Formula; Symmetry; System; Method; Remark; Result; experiment
GdNi; Cmcm; -; optB86b-vdW; -; "spin contribution to the Gd magnetic moment 6.97 μB; spin contribution to the Ni magnetic moment 0.03 μB"; ordered moment = 0.11 μB (orthorhombic CrB type, for Ni, 25 K, Ni L2)
Zn3As2; P42/nmc; -; r2SCAN; -; heat of formation -0.22 eV atom⁻¹; formation enthalpy = -136 kJ/mol
Ba-I; -; -; PBE0; -; bulk modulus B 9 GPa; bulk modulus = 10 GPa
1:2 ordered perovskite Ba3MgTa2O9; -; -; PBEsol; -; cell volume per atom 13.5 Å^3/atom; volume = 13.65 Å³/atom (diffraction)
orthorhombic SiP; Cmc21; -; B3LYP; it relaxed far from the starting structure; "lattice constant a 3.566 Å; b-axis lattice constant 20.814 Å; unit-cell edge length c 23.744 Å"; a = 3.526, b = 20.563, c = 13.666 Å (single crystal, 293 K, single-crystal X-ray diffraction, on the paper's own axes)
hexagonal La2O2S; P-3m1; -; vdW-DF-cx; -; calculated bandgap 3.01 eV; -
zinc blende GaP; -; -; rVV10; -; "orientation-averaged shear modulus G 50.0 GPa; tensile modulus (isotropic) 123 GPa; polycrystalline Poisson's ratio ν 0.226; elastic tensor component C11 122 GPa; elastic tensor component C12 51.2 GPa; elastic tensor component C13 51.2 GPa"; shear modulus = 56.5 GPa, Young's modulus = 140 GPa, Poisson's ratio = 0.31 (single crystal), C11 = 141.2 GPa (single crystal, 300 K), C12 = 63 GPa (zincblende)
gurimite (Ba3V2O8); -; -; PBEsol; -; cell volume per atom 15.5 Å^3/atom; volume = 15.70 Å³/atom (diffraction)
CsLu7S11; Cmce; -; r²SCAN+rVV10; -; "lattice constant a 15.157 Å; b-axis lattice constant 13.294 Å; unit-cell edge length c 18.701 Å"; a = 15.228, b = 13.357, c = 18.777 Å (293 K, diffraction, on the paper's own axes)
Pb5(PO4)3Cl; P63/m; -; r²SCAN+rVV10, corrected for spin-orbit coupling; -; heat of formation -2.00 eV atom⁻¹; -
Ti2SnC MAX phase; P63/mmc; -; r²SCAN+D3; -; "elastic tensor component C33 293 GPa; elastic tensor component C44 109 GPa; elastic tensor component C66 101 GPa"; -
RbAuCl4; C2/c; -; PBE0; -; calculated bandgap 4.11 eV; optical gap = 2.37 eV (layered ABX4 type, monoclinic, powder absorption spectroscopy)
NaH3Se2O6; P21/c; -; HSE06; -; cell volume per atom 12.7 Å^3/atom; -
CsCl-type TmAu; Pm-3m; -; RPBE; -; lattice constant a 3.588 Å; a = 3.52 Å (diffraction)
pyrite-type NiS2; -; -; AM05; -; net spin moment 0.00 μB/atom; -
GdFe3(BO3)4; R32; -; PBE0; -; calculated smallest direct band-gap energy Eg,dir 4.55 eV; -
cubic Laves phase LaRu2; -; -; SCAN; -; heat of formation -0.12 eV atom⁻¹; -
AlI3; P21/c; -; r²SCAN+rVV10; -; atomisation energy per atom 2.76 eV atom⁻¹; cohesive energy = 209 kcal/mol (298 K)
chiolite Na5Al3F14; -; -; LAK; -; "lattice constant a 6.922 Å; unit-cell edge length c 10.280 Å"; a = 7.014, c = 10.402 Å (diffraction)
InF3; R-3c; -; r2SCAN; -; "lattice constant a 5.294 Å; unit-cell edge length c 14.604 Å"; a = 5.419, c = 14.43 Å (VF3 type)
KAsSe2; Cc; on the r2SCAN+rVV10 structure; QSGW; -; calculated smallest direct band-gap energy Eg,dir 3.45 eV; -
Bi2O2Se; I4/mmm; -; vdW-DF3-opt2; -; calculated smallest direct band-gap energy Eg,dir 1.38 eV; -
brucite Mg(OH)2; P-3m1; -; r²SCANh; of the electrons alone, at long wavelengths; "RI 1.57; birefringence magnitude 0.00928"; refractive index = 1.566 (brucite, single crystal, at 589 nm, mean of principal indices), size of the birefringence = 0.021 (brucite, single crystal, at 589 nm, maximum birefringence)
CrF2; P21/c; -; OFR2; -; "lattice constant a 3.626 Å; b-axis lattice constant 4.565 Å; unit-cell edge length c 5.444 Å; β angle 120.55 degrees"; a = 3.505 Å (diffraction cell quoted from ICSD 31827, on the paper's own axes)
Ti3AlC2; P63/mmc; -; B3LYP; -; "lattice constant a 3.086 Å; unit-cell edge length c 18.607 Å"; a = 3.07, c = 18.58 Å (polycrystal)
ScAu2; I4/mmm; -; vdW-DF-cx; -; "lattice constant a 3.512 Å; unit-cell edge length c 8.717 Å"; a = 3.508, c = 8.725 Å (MoSi2 type)
CsNO3; P31; -; RPBE; -; cell volume per atom 22.1 Å^3/atom; volume = 18.00 Å³/atom (diffraction)
cotunnite-type CaH2; Pnma; -; PBE+D3; -; cell volume per atom 11.3 Å^3/atom; volume = 12.25 Å³/atom (150 K, diffraction)
TiOBr; Pmmn; -; r²SCAN+rVV10; -; heat of formation -2.42 eV atom⁻¹; -
α-Cs3Sb2Cl9; P321; on the r2SCAN+rVV10 structure; r²SCAN with spin-orbit coupling; -; calculated bandgap 2.20 eV; optical gap = 2.86 eV (single crystal, 295 K, UV-vis absorption edge)
sulvanite Cu3NbS4; P-43m; -; revPBE+D3; -; lattice constant a 5.351 Å; a = 5.501 Å (powder XRD)
PrPt; Pnma; -; HSEsol; -; cell volume per atom 23.9 Å^3/atom; -